DFT results

The (001) face of rutile HfO$_2$ (film 6.4 angstroms in thickness) was studied in HSE06@PBE, where its E$_{vac}$ − E$_{VBM}$ equals 7.68 eV.

TiSiC2 (P63mc) was studied in hybrid DFT (HSE06), where its theoretical band gap equals 2.01 eV.

The (10-10) surface of Ag2In3 (P-3m1) (12.2 Å film) was studied in AM05, where its theoretical band gap equals 0.00 eV.

NiCu (Pm-3m) was studied in DFT (r2SCAN), where its density of states within about 0.4 eV of the Fermi energy equals 0.941 states/eV per atom, its spin polarization around the Fermi energy equals -48.68 % and its largest local spin magnetic moment μ$_{spin}$ equals 0.266 μ_B.

Within DFT (PBEsol), the (010) surface of Hf4ZrN5 (Immm) (9.1 Å film) (remark: doubtful: it includes the strain energy of another functional's geometry) is found to have a γ$_{surf}$ of 1.85 J/m².

Within SevenNet-l3i5 (machine-learned potential), HfTiN (Pmn2$_1$) is found to have a VRH shear modulus G of 86.35 GPa and a VRH-averaged elastic modulus E of 224.5 GPa.

Within DFT (r2SCAN), tin substituting for zirconium (SnZr) (6-fold site) in Zr$_4$Ni$_2$N (Fd$\bar{3}$m) (1 of 16 replaced) is found to have a density of states within about 0.4 eV of the Fermi energy of 0.822 states/eV per atom.

The (110) face of zincblende Si$_{0.5}$Ge$_{0.5}$ (hydrogen-terminated film, 9.9 Å thick) was studied in HSE06@PBE, where its theoretical band gap equals 1.77 eV. Experimentally, Si0.5Ge0.5 (alloy, amorphous) has an optical gap of 1.43 eV (film, hydrogenated a-Si,Ge:H, about 50 at.% Ge, magnetron sputtered, Tauc plot).

Within DFT (PBEsol), InGaAlP$_3$ (Cm) is found to have a volume of 21.8 Å³ per atom.

Within r²SCAN+D3(BJ), the (001) surface of Al (Fm-3m) (14.1 Å film) is found to have a density of states within about 0.2 eV of the Fermi energy of 0.396 states/eV per atom.

theta-TaN (P$\bar{6}$m2) was studied in DFT (PBE), where its volume equals 10.9 Å³ per atom. Measurements on TaN (P-6m2) find a volume of 10.78 Å³/atom (diffraction).

The (100) face of orthorhombic Co$_2$Si (film 4.8 angstroms in thickness) was studied in DFT (PBEsol), where its γ$_{surf}$ equals 2.51 J/m².

Within HSE06@PBE, the (10$\bar{1}$1) face of PbSb2O6-type SrSb$_2$O$_6$ (P$\bar{3}$1m) (film 7.0 angstroms in thickness) is found to have a theoretical lowest direct bandgap of 3.989 eV.

Within PET-MAD-S 1.6 (machine-learned potential), the (0001) surface of Ni3Sn (P63/mmc) (6.4 Å film) is found to have a γ$_{surf}$ of 1.63 J/m².

Within DFT (PBEsol), ordered LiTa$_{0.5}$Nb$_{0.5}$O$_3$ (R3) is found to have an ε$_s$ of 40.9.

Within DFT (r2SCAN), the (110) surface of RuNiAl3 (I4mm) (4.4 Å film) is found to have a density of states within about 0.2 eV of the Fermi energy of 0.537 states/eV per atom.

Within DFT (PBEsol), a neutral Mg vacancy (site 2 of 5) in Mg5ZnO6 (Amm2) (48-atom cell) (remark: doubtful: the moment doesn't fit the electron count, so bands are partly filled on this k-mesh) is found to have a total magnetic moment per cell of 1.109 μ_B and a largest local spin magnetic moment μ$_{spin}$ of 0.180 μ_B.

Within DFT (LDA), the (11-20) surface of Sn3SeTe2 (P-3m1) (8.9 Å film) is found to have a theoretical lowest direct bandgap of 0.620 eV.

Ni$_3$TeO$_6$ (R3) was studied in DFT (PBEsol) (remark: not the ground state), where its largest local spin magnetic moment μ$_{spin}$ equals 1.558 μ_B. Experimentally, it has an ordered moment of 1.93 μB (for Ni, taken as equal on the three Ni sites, at 1.5 K, by neutron diffraction, on a powder).

The (100) surface of WMoSi4 (C2/m) (7.8 Å film) was studied in DFT (PBE), where its electron work function equals 4.50 eV.

A neutral Se vacancy in CdZnSeTe (P3m1) (36-atom cell) was studied in hybrid DFT (HSE06), where its theoretical max. energy gap near E$_F$ equals 1.952 eV and its theoretical energy of the lowest unoccupied state relative to the highest occupied state equals 1.952 eV.

Within DFT (PBE), V substituting for Zr (site 1 of 2) in HfZr3O8 (Immm) (1 in 6) is found to have a length of lattice vector a of 6.454 Å, a cell length b of 6.841 Å, a c lattice constant of 6.875 Å, a ⟨d$_{NN}$⟩ (dopant site, 6-fold coordination) of 2.006 Å and a relative change in mean atomic volume of -2.808 %.

A two-dimensional structure of Zn$_2$PBr (R3m) (4-layer) was studied in revPBE+D3(BJ) (remark: doubtful), where its electron work function equals 4.09 eV.

A two-dimensional structure of Sn$_2$PtS$_3$Se$_3$ (Cm) (2-layer) was studied in rVV10 (remark: doubtful), where its electron affinity χ equals 4.99 eV.